## C54 titanium disilicide
TPSS results
remark: doubtful: it includes the strain energy of another functional's geometry
energy of formation: -0.62 eV/atom
measured: formation enthalpy = -171 kJ/mol (solute-solvent drop calorimetry)

## YPd2Zn4 in P42/mnm
r2SCAN+D3(BJ)-ATM results
energy of formation: -0.56 eV/atom

## Mg<sub>2</sub>Y<sub>6</sub>C in C2/m, #12
OFR2 results
remark: doubtful: it includes the strain energy of another functional's geometry
energy of formation: -0.20 eV/atom

## Ti3Zn2O in P4132
MACE-MPA-0 (machine-learned potential) results
energy of formation: -1.05 eV/atom

## CuBiSe<sub>2</sub> in Pnma, #62
DFT-LDA results
remark: doubtful: it includes the strain energy of another functional's geometry
energy of formation: -0.21 eV/atom
measured: CuBiSe2 (phase not stated): formation enthalpy = -105.9 kJ/mol (298 K, EMF)

## Sr<sub>2</sub>Cu<sub>3</sub>S<sub>5</sub> in Immm, #71
DFT-LDA results
energy of formation: -1.12 eV/atom

## InAlBSb3 in Cm
r2SCAN meta-GGA results
energy of formation: 0.07 eV/atom

## Al<sub>5</sub>P<sub>2</sub>Sb<sub>3</sub> in Imm2, #44
PET-OMat-S (machine-learned potential) results
energy of formation: -0.30 eV/atom

## Li<sub>3</sub>PS<sub>2</sub>O<sub>2</sub> in Fmm2, #42
DFT (PBEsol) results
energy of formation: -1.63 eV/atom

## CaInAs in P4/nmm
OFR2 results
remark: doubtful: it includes the strain energy of another functional's geometry
energy of formation: -0.79 eV/atom

## Nb<sub>3</sub>MoN<sub>4</sub> in Amm2, #38
HSE06 hybrid DFT results
remark: doubtful: it includes the strain energy of another functional's geometry
energy of formation: -1.10 eV/atom

## Cs<sub>4</sub>Sn<sub>3</sub>PbBr<sub>12</sub> in I4/m, #87
HSE06 hybrid DFT results
energy of formation: -1.38 eV/atom